Simulation summary

TiTa2Ge6, film with its surfaces parallel to the (001) planes, approximately 14 Å in thickness, {0001}-oriented with respect to the parent hexagonal axes | DFT-PBEsol | DOS within ~0.2 eV of EF: 0.695 states/eV per atom
In2Al2PSb3 in #115, neutral Sb-on-P antisite defect (Sb(P)), 32-atom cell, chemical potentials of the pure elements | DFT-r2SCAN | defect formation energy: 0.21 eV
MgAl2Se4 in #111, P atom occupying a Se lattice site (P(Se)), substitution level 1/16 | AM05 | total spin magnetic moment of the cell: 0.998 Bohr magnetons | largest single-site spin moment (m_max): 0.316 Bohr magnetons
Ti2ZnSb3 in P-4m2, neutral Sb vacancy (5-fold site), 24-atom cell, from the pure elements | DFT-PBEsol | defect formation energy: 2.84 eV
Ca2MnRh3 in R-3m, neutral Mn-on-Rh antisite, 36-atom cell, from the pure elements | DFT-r2SCAN (remark: doubtful: it includes the strain energy of another functional's geometry) | defect formation energy: 0.76 eV
BaMoO4 in P21/m, (001) surface, 7.5 Å film | HISS+SOC | VBM depth below vacuum: 7.60 eV
(110) HfAuIn surface in #139, 4.8-Å-thick slab | DFT-PBEsol | DOS within ~0.2 eV of EF: 0.906 states/eV per atom
(110) Zr5Ru surface in #123, 9.2-Å-thick slab | DFT-r2SCAN | work function Φ: 3.89 eV
(101) Ti3Ru2Pt surface in #123, 5.9-Å-thick slab | DFT-PBEsol | surface formation energy: 2.68 J m-2
NbMo3S3Se5 in #8, Te atom occupying a Se lattice site (Te(Se)) (site 3 of 5), substitution level 1/10 | mBEEF | DOS within ~0.4 eV of EF: 0.337 states/eV per atom
SrPd4In in #216, K atom occupying a Sr lattice site (K(Sr)), with 12.5% potassium | DFT-PBEsol | DOS within ~0.4 eV of EF: 0.456 states/eV per atom
In3Se4 in R-3m, Hf substituting for In (6-fold site), 1 in 12 | r²SCAN+D3(BJ) | cell parameter a: 4.030 angstrom | c: 38.41 angstrom | average bond length at the dopant site (6 nearest neighbors): 2.701 angstrom | atomic volume change ΔΩ/Ω0: 2.088 %
(100) BaFeRhAs2 surface in #119, 4.0-Å-thick slab | DFT-r2SCAN | magnetic moment per atom: 0.55 μB per atom
BaGa4 in #139 | DFT-PBEsol | mean atomic volume: 21.7 Å³ per atom; vs experiment: volume = 22.48 Å³/atom (diffraction)
Mg2VBr6 in C2/m | DFT (LDA) (remark: doubtful: differences from other cells or methods may come from unequal k-meshes, smearings or other settings) | me*: 1.57 m_e
CaCuBi in Pnma, neutral Cu vacancy, 24-atom cell | DFT-PBEsol | displacement d_max of the most displaced host atom: 0.144 angstrom
(010) In3Al2NP4 surface in #8, 3.9-Å-thick slab | HSE12+SOC (remark: doubtful: it includes the strain energy of another functional's geometry) | surface formation energy: 0.62 J m-2
K4Na2AsBi in P-6m2, S substituting for As, 1 in 4 | DFT-r2SCAN | cell parameter a: 5.540 angstrom | c: 10.86 angstrom | average bond length at the dopant site (11 nearest neighbors): 3.528 angstrom | atomic volume change ΔΩ/Ω0: 0.606 %
Cs3Cd3SCl5Br3 in #8, dopants far apart | DFT-r2SCAN (remark: doubtful) | pair interaction energy (negative = attractive): -0.198 eV
(11-20) NiAgAl3 surface in #160, 5.7-Å-thick slab | DFT-HSE06 | DOS within ~0.2 eV of EF: 0.393 states/eV per atom
Cu15In4 in #123, Pb atom occupying an In lattice site (Pb(In)) (site 1 of 2), with 25% lead | mBEEF | DOS within ~0.4 eV of EF: 0.306 states/eV per atom
Ru5Co3 in P3m1 | DFT-PBEsol | cell parameter a: 2.641 angstrom | c: 16.32 angstrom | theoretical density: 11.49 g/cm3 | average distance from each atom to its closest neighbor: 2.521 angstrom | shortest interatomic distance: 2.423 angstrom
Al5B20C2N23 in P1, far pair | DFT (LDA) (remark: doubtful: the moment doesn't fit the electron count, so bands are partly filled on this k-mesh) | total spin magnetic moment of the cell: 0.973 Bohr magnetons | largest single-site spin moment (m_max): 0.249 Bohr magnetons
ZnP2 in Pna21, (100) surface, 18.4 Å film | DFT-HSE06 | CBM depth below vacuum: 3.24 eV